PBEsol+DMFT run on vanadium palladium gold sulfide V₂PdAuS₄ (space group P-31m, trigonal) finished: maximum long-time d-shell magnetic moment in the paramagnetic phase = 0.243 μ_B, highest instantaneous on-site magnetic moment of the d electrons = 1.813 μ_B, quasiparticle mass enhancement factor m*/mb = 1.272
PBEsol+DMFT run on Ti2Al2C3 (space group C2/m), on the lattice of Hf2Al2C3 finished: calculated bandgap = 0.00 eV
PET-OMat-S (machine-learned potential) run on YLi2Sn2 (space group P4/nmm) finished: min. optical phonon freq. at Γ (imag. as negative) = 57.47 cm⁻¹
DFT (PBEsol) run on Al5As4P (space group I-4) (remark: doubtful) finished: effective mass of electrons = 0.31 m_e
r2SCAN0 run on magnesium tin selenide Mg₂SnSe₄ (space group Cmc2₁, orthorhombic) finished: calculated bandgap = 1.65 eV
r2SCAN meta-GGA run on niobium antimonide Nb₅Sb (space group Cmmm, orthorhombic) finished: mass density = 8.774 g/cm^3, average nearest-neighbour interatomic distance = 2.861 angstrom, cell parameter a = 4.583 angstrom, b = 13.74 angstrom, lattice parameter c = 3.523 angstrom, mean distance d_avg of the 14 nearest atoms from the Sb site = 3.085 angstrom
DFT (PBEsol) run on Co-Pd-In compound CoPd₄In₃ (space group P2/m, monoclinic) finished: shortest bond length from Co to its first coordination sphere = 2.695 angstrom, longest Co–neighbour distance in the first coordination sphere = 2.912 angstrom
DFT (PBEsol) run on strontium calcium aluminum oxide SrCa₂Al₄O₉ (space group R32, rhombohedral) finished: E_form = -3.03 eV per atom
DFT-LDA run on SnTeS₄ (space group P2/m, monoclinic), +1.5% shear strain between [100] and [010] finished: effective mass of electrons = 0.43 m_e
r2SCAN meta-GGA run on LiCd2GaTe4 (space group I-4) finished: calculated minimum direct band gap = 1.488 eV
DD-r2SCANH run on γ-glycine (C2H5NO2) (space group P31), at 4 GPa finished: calculated bandgap = 9.20 eV [experimental value: C2H5NO2 (P31) at ambient pressure: optical gap = 4.86 eV (UV-vis transmission)]
r2SCAN meta-GGA run on NbMoB2 (space group Amm2) finished: density of states within about 0.2 eV of the Fermi energy = 0.374 states/eV per atom, average band velocity magnitude at EF = 5.701 10⁵ m/s
r2SCAN+rVV10 run on Ti2MoS2Se4 (space group P3m1) finished: average volume per atom = 21.4 A^3/atom
DFT (PBEsol) run on barium iron tin oxide Ba₃FeSn₂O₉ (space group P-3m1, trigonal) finished: average volume per atom = 13.4 A^3/atom
MGGAC run on cadmium titanium oxide Cd₆TiO₈ (space group Fm-3m, cubic), at 6 GPa finished: effective mass of electrons = 0.25 m_e
DFT (PBEsol) run on strontium indium tin oxide SrIn₂SnO₆ (space group R-3, rhombohedral), +1% biaxial strain in the (0001) plane finished: effective mass of electrons = 0.32 m_e
r2SCAN meta-GGA run on LaScRu2O6 (space group R3) finished: density of states within about 0.2 eV of the Fermi energy = 0.415 states/eV per atom, electron spin polarization in an energy window around EF = -99.82 %, largest single-site spin moment (m_max) = 0.821 μ_B
DD-r2SCANH run on cadmoselite (CdSe), +2.25% shear strain between [0001] and [11-20] finished: calculated bandgap = 1.89 eV [experimental value: CdSe (P63mc): band gap = 1.75 eV (n-type)]
SevenNet-0 (machine-learned potential) run on iron nickel hafnium oxide FeNiHf₂O₆ (space group R3, rhombohedral) finished: Hill shear modulus = 28.70 GPa, Young's modulus (Voigt–Reuss–Hill average) = 79.97 GPa, elastic tensor component C11 = 206.9 GPa, elastic tensor component C12 = 125.3 GPa, elastic tensor component C13 = 83.83 GPa, elastic tensor component C33 = 153.2 GPa
MACE-MPA-0 (machine-learned potential) run on Cs₅AuO₂Se (space group P4/mmm, tetragonal) finished: E_form = -1.08 eV per atom
DFT (PBEsol) run on Heusler Ni₂MnIn finished: mass density = 9.056 g/cm^3, average nearest-neighbour interatomic distance = 2.576 angstrom, cell parameter a = 5.950 angstrom, mean distance d_avg of the 8 nearest atoms from the In site = 2.576 angstrom [experimental value: a = 6.07 Å (Cu2MnAl type)]
PBE0 run on Rb2AuBi (space group Cmcm) finished: calculated bandgap = 2.06 eV
r2SCAN+rVV10 run on HfZrSi₂O₈ (space group Cm, monoclinic) (remark: doubtful: it includes the strain energy of another functional's geometry) finished: E_form = -3.33 eV per atom
HSE06 hybrid DFT run on indium scandium aluminum nitride InScAl₂N₄ (space group P3m1, trigonal) finished: calculated bandgap = 2.70 eV